| compound | symmetry | system | method | remark | result | expt. |
|---|---|---|---|---|---|---|
| KBiCl₄ (potassium bismuth chloride) | - | 2D form, same cell size and shape as AgBiCl₄ | HSE06@PBE | - | VBM depth below vacuum 8.20 eV | - |
| MoNiSi (molybdenum nickel silicide) | F-43m | - | PBEsol | - | density of states N(E) averaged over approximately E_F ± 0.2 eV 1.173 states/eV per atom; mean Fermi speed 2.037 10⁵ m/s; spin polarization P close to the Fermi level 16.84 %; maximum local spin moment 0.808 μ_B | - |
| Li₂BiNbO₆ (lithium bismuth niobium oxide) | R3 | - | PBE | - | calculated lowest direct bandgap 1.504 eV | - |
| diamond cubic silicon | Fd-3m | - | PBEsol | - | calculated band gap 0.47 eV | band gap 1.14 eV (diamond, 298 K) |
| hcp zinc | - | - | PBE | - | density of states N(E) averaged over approximately E_F ± 0.2 eV 0.259 states/eV per atom; mean Fermi speed 10.94 10⁵ m/s | - |
| La₂ScAlO₆ (lanthanum scandium aluminum oxide) | P4/mmm | pressure: 4.5 GPa | PBEsol | - | volume 11.6 Å³/atom | - |
| Sb2S3 | Pnma | +0.75% uniaxial strain along [010] | CHGNet 0.3.0+D3(BJ) (machine-learned potential) | without LO-TO splitting | highest Γ-point phonon frequency 237 1/cm | - |
| Ru-Ni-Al compound RuNiAl₂ | Pmn2₁ | - | MACE-MPA-0 (machine-learned potential) | doubtful: it relaxed to a cell whose proportions differ from the given one's by over 8%; without LO-TO splitting | highest Γ-point phonon frequency 356 1/cm | - |
| Fe4CoNi5 | P4/mmm | - | EAM (force field) | - | bulk modulus K 147 GPa | - |
| FeNi₂O₃ (iron nickel oxide) | P-3m1 | - | vdW-DF-C09 | not the ground state | volume 9.1 Å³/atom | - |
| HfZrSn₂S₈ (hafnium zirconium tin sulfide) | P3m1 | - | PET-OMAD-S+D3(BJ) (machine-learned potential) | - | volume 20.9 Å³/atom | - |
| Cu-Co-Ni compound Cu₂Co₃Ni₃ | P4mm | - | SCAN | - | density of states N(E) averaged over approximately E_F ± 0.2 eV 0.668 states/eV per atom; spin polarization P close to the Fermi level -52.42 %; maximum local spin moment 1.959 μ_B | - |
| Ge₃Si₇ | Cm | - | PBE | - | hole effective mass (harmonic mean over directions) 0.190 m₀ | - |
| aluminium oxide (Al₂O₃) | R-3 | - | r2SCAN | - | hole effective mass (harmonic mean over directions) 2.042 m₀ | - |
| As₂In₅P₃ | R3m | - | PBEsol+D3(BJ) | - | E_form -0.14 eV per atom | - |
| SnPtS4 | P3m1 | +1.6% biaxial strain in the (0001) plane | PBE+D3(BJ) | - | ε(0) 16.0 | - |
| w-boron nitride | P6₃mc | ε_biax = +3% in the (0001) plane | PBE | - | volume 6.3 Å³/atom | unstrained BN (F-43m): volume 5.91 Å³/atom (diffraction) |
| magnesium metagermanate (MgGeO₃) | Cm | -0.5% uniaxial deformation along [100] | r2SCAN | doubtful: the result may have an error that comes from the set-up or the analysis | longest O bond length in the first coordination shell 2.140 Å | - |
| Hf₂MoTiO₈ (hafnium molybdenum titanium oxide) | Pmm2 | - | LDA | - | volume 10.0 Å³/atom | - |
| BeSiN2 | P-6m2 | - | rSCAN | - | density of states N(E) averaged over approximately E_F ± 0.2 eV 0.074 states/eV per atom | - |
| Zr2S2SeTe | Pm | on the lattice of Mo2S2SeTe | PBE+D3(BJ) | - | nearest-neighbor distance averaged over all atoms 2.563 Å; mean bond length between the Zr site and its 6 nearest neighbours 2.638 Å | - |
| Ga2NP | R3m | - | PBE | - | theoretical density 4.737 g cm⁻³; nearest-neighbor distance averaged over all atoms 2.089 Å; cell parameter a 3.562 Å; lattice parameter c 17.66 Å; Ga-site bond distance averaged over the first neighbor shell 2.093 Å | - |
| SnGe3Te4 | R-3m | +1.6% biaxial strain in the (10-10) plane | PBE | - | calculated lowest direct bandgap 0.334 eV | - |
| L12 AgPt₃ | Pm-3m | ε_biax = +1.5% in the (110) plane | EAM (force field) | - | lowest zone-centre optic mode frequency (negative when imaginary) 92.09 1/cm | - |